Simulation summary

Within r²SCAN-L, HfAl5 (space group Cmmm) is found to have a density of states within about 0.2 eV of the Fermi energy of 0.540 states/eV per atom. Within r²SCAN, AgTi2 (space group I4/mmm, No. 139) (uniaxial [001] strain of -1%) is found to have a density of states within about 0.2 eV of the Fermi energy of 0.546 states/eV per atom, a Fermi-surface average of v_F of 3.863 10⁵ m/s, a strain energy per atom of 0.104 meV per atom and a uniaxial normal stress (compression negative) of -0.551 GPa. Within HSE06, Pd4Mn4Ge (space group I4/mmm, No. 139) (remark: not the ground state) is found to have a density of states within about 0.2 eV of the Fermi energy of 0.318 states/eV per atom, a spin polarization near the Fermi level of -19.60 % and a largest single-site spin moment (m_max) of 4.425 μB. Within LDA, MoW2TaAs4 (space group Amm2, No. 38) is found to have a density of states within about 0.2 eV of the Fermi energy of 0.410 states/eV per atom. Within MS0, Co (space group R-3m) is found to have a density of states within about 0.2 eV of the Fermi energy of 0.721 states/eV per atom, a Fermi-surface average of v_F of 3.645 10⁵ m/s, a spin polarization near the Fermi level of -58.03 % and a largest single-site spin moment (m_max) of 1.823 μB. As measured, Co (phase not stated) has an ordered moment of 1.71 μB (for Co, net of 3d and 4s parts, neutron diffraction). Zn3Au2Y (space group P6/mmm, No. 191) was studied in LDA, where its density of states within about 0.2 eV of the Fermi energy equals 0.409 states/eV per atom. Within rVV10, Ge3S2Se4 (space group P3m1) is found to have a density of states within about 0.2 eV of the Fermi energy of 0.286 states/eV per atom, a polycrystalline shear modulus in the Voigt-Reuss-Hill approximation of 16.71 GPa, a Young's modulus E in the Hill approximation of 43.80 GPa, a single-crystal elastic constant C11 of 104.6 GPa, a single-crystal elastic constant C12 of 42.62 GPa and a single-crystal elastic constant C13 of 20.15 GPa. Within r²SCAN+SOC, ordered Sn0.25Si0.25Ge0.5 (space group Pm, No. 6) (uniaxial [010] strain of +2%) is found to have a density of states within about 0.2 eV of the Fermi energy of 0.023 states/eV per atom, a strain energy per atom of 3.408 meV per atom and a uniaxial normal stress (compression negative) of 2.152 GPa. Within MS2, Nb2SiSb3 (space group P-4m2, No. 115) is found to have a density of states within about 0.2 eV of the Fermi energy of 0.334 states/eV per atom. TaBaN2 (space group R-3m, No. 166) was studied in LDA, where its density of states within about 0.2 eV of the Fermi energy equals 0.371 states/eV per atom and its Fermi-surface average of v_F equals 5.732 10⁵ m/s. PdTiGe (space group P63/mmc, No. 194) was studied in SCAN+rVV10 (remark: doubtful), where its density of states within about 0.2 eV of the Fermi energy equals 0.719 states/eV per atom. Within rMS-RPBEl, Cu3AsS4 (space group P-43m, No. 215) is found to have a density of states within about 0.2 eV of the Fermi energy of 0.310 states/eV per atom. Within LDA, Pb2Zn2AsP2Sb (space group C2, No. 5) is found to have a density of states within about 0.2 eV of the Fermi energy of 0.078 states/eV per atom. Al2CuRu (space group R3m, No. 160) was studied in AM05, where its density of states within about 0.2 eV of the Fermi energy equals 0.524 states/eV per atom, its polarization-averaged intraband plasma energy equals 5.414 eV, its bare in-plane plasma frequency ω_p,ab equals 4.917 eV, its intraband plasma energy for polarisation parallel to the c axis equals 6.291 eV, its ρ × λ (directional average) equals 9.812 10⁻¹⁶ Ω m² and its in-plane ρλ product equals 10.92 10⁻¹⁶ Ω m². Within revTPSS, FeB-type titanium monosilicide (+3.38% shear deformation between [100] and [010]) is found to have a density of states within about 0.2 eV of the Fermi energy of 0.291 states/eV per atom, a strain energy per atom of 8.904 meV per atom and a shearing stress of 5.802 GPa. Within revTPSS, Ti2YN3 (space group I4/mmm, No. 139) (P = 6 GPa) is found to have a density of states within about 0.2 eV of the Fermi energy of 0.389 states/eV per atom. In2Ti6O (space group P-3m1, No. 164) was studied in HSE06, where its density of states within about 0.2 eV of the Fermi energy equals 0.498 states/eV per atom. ZrMgP2 (space group R-3m, No. 166) was studied in r²SCAN, where its density of states within about 0.2 eV of the Fermi energy equals 0.146 states/eV per atom. ErCu4In (space group F-43m) was studied in HSE06, where its density of states within about 0.2 eV of the Fermi energy equals 1.281 states/eV per atom and its spin polarization near the Fermi level equals -93.77 %. Within PBEsol, GaAgPd2 (space group I4/mmm, No. 139) is found to have a density of states within about 0.2 eV of the Fermi energy of 0.244 states/eV per atom, a Fermi-surface average of v_F of 10.27 10⁵ m/s, a polycrystalline shear modulus in the Voigt-Reuss-Hill approximation of 25.49 GPa, a Young's modulus E in the Hill approximation of 72.76 GPa, a single-crystal elastic constant C11 of 175.4 GPa and a single-crystal elastic constant C12 of 170.9 GPa. Within r²SCAN+rVV10, Mn2Ca3O5 (space group Immm, No. 71) is found to have a density of states within about 0.2 eV of the Fermi energy of 0.131 states/eV per atom, a spin polarization near the Fermi level of 2.11 % and a largest single-site spin moment (m_max) of 3.070 μB. Y2Ge (space group R-3m) was studied in LDA, where its density of states within about 0.2 eV of the Fermi energy equals 1.204 states/eV per atom and its Fermi-surface average of v_F equals 2.253 10⁵ m/s. manganese aluminium boride MAB phase (space group Cmmm, No. 65) ((001)-plane biaxial strain: +2%) was studied in LDA, where its density of states within about 0.2 eV of the Fermi energy equals 0.652 states/eV per atom, its spin polarization near the Fermi level equals 13.26 % and its largest single-site spin moment (m_max) equals 0.401 μB. Measurements on unstrained Mn2AlB2 (Cmmm) find an ordered moment of 0.71 μB (for Mn, 1.6 K, neutron powder diffraction). Within r²SCAN+SOC, Mo5Ta3 (space group Im-3m, No. 229) (in the V3Mo5 lattice) is found to have a density of states within about 0.2 eV of the Fermi energy of 0.434 states/eV per atom.